At the DFT (PBE) level, a neutral Cs vacancy (site 2 of 2) in Cs4IrPtF12 (space group P-3m1) (36-atom cell) shows a calculated largest spacing between adjacent energy levels near the Fermi level of 1.675 eV and a calculated highest occupied to lowest unoccupied eigenvalue gap of 0.000 eV.

According to HSE06@PBE, ordered Sn1.5Ge1.5N4 (space group #174) has a calculated largest spacing between adjacent energy levels near the Fermi level of 1.726 eV and a calculated highest occupied to lowest unoccupied eigenvalue gap of 1.726 eV.

Experiment gives undoped CuCl (F-43m) a band gap of 3.4 eV (4 K). At the DFT-LDA level, a Se_Cl center in CuCl-IV (1-in-16 replacement) (remark: doubtful: the moment doesn't fit the electron count, so bands are partly filled on this k-mesh) shows a calculated largest spacing between adjacent energy levels near the Fermi level of 0.388 eV and a calculated highest occupied to lowest unoccupied eigenvalue gap of 0.000 eV.

At the DFT (PBE) level, a neutral H interstitial in HfSnS4 (space group Imma) (24-atom cell) shows a calculated largest spacing between adjacent energy levels near the Fermi level of 0.342 eV and a calculated highest occupied to lowest unoccupied eigenvalue gap of 0.000 eV.

Experimentally, GeTe (R3m) has an optical gap of 0.8 eV (crystalline, approximate absorption edge, probably Burstein-shifted above the true gap). According to r2SCAN meta-GGA, α-GeTe has a calculated largest spacing between adjacent energy levels near the Fermi level of 0.586 eV and a calculated highest occupied to lowest unoccupied eigenvalue gap of 0.586 eV.

At the HSE03 level, PbSn2C3 (lead tin carbide) (space group #156) shows a calculated largest spacing between adjacent energy levels near the Fermi level of 0.644 eV and a calculated highest occupied to lowest unoccupied eigenvalue gap of 0.644 eV.

As measured, undoped CuI (sphalerite, F-43m) has a band gap of 2.95 eV (298 K, direct). At the B3LYP level, Br substituting for I in gamma-CuI (space group F-43m) (1 in 16) shows a calculated largest spacing between adjacent energy levels near the Fermi level of 3.151 eV and a calculated highest occupied to lowest unoccupied eigenvalue gap of 3.151 eV.

According to HSE06 hybrid DFT, a neutral V_S center in a sheet of WS2 (tungsten sulfide) (36 atoms per supercell) has a calculated largest spacing between adjacent energy levels near the Fermi level of 2.011 eV and a calculated highest occupied to lowest unoccupied eigenvalue gap of 2.011 eV.

When undoped ZrBaO3 (cubic perovskite, Pm-3m) is measured, the band gap is 5.3 eV. According to DFT-LDA, a Ca_Ba center in cubic ZrBaO3 (space group #221) (1-in-7 replacement) has a calculated largest spacing between adjacent energy levels near the Fermi level of 3.180 eV and a calculated highest occupied to lowest unoccupied eigenvalue gap of 3.180 eV.

According to HSE06@PBE, ordered Ge1.5Si1.5N4 (space group #146) has a calculated largest spacing between adjacent energy levels near the Fermi level of 4.606 eV and a calculated highest occupied to lowest unoccupied eigenvalue gap of 4.606 eV.

At the HSE06 hybrid DFT level, Cd2HgZnS4 (cadmium mercury zinc sulfide) (space group #156) shows a calculated largest spacing between adjacent energy levels near the Fermi level of 1.717 eV and a calculated highest occupied to lowest unoccupied eigenvalue gap of 1.717 eV.

At the r2SCAN meta-GGA level, a Cl_O center (site 4 of 4) in ordered Ge0.75Si0.25O2 (space group #10) (x_Cl = 6.25%) shows a calculated largest spacing between adjacent energy levels near the Fermi level of 2.035 eV and a calculated highest occupied to lowest unoccupied eigenvalue gap of 0.000 eV.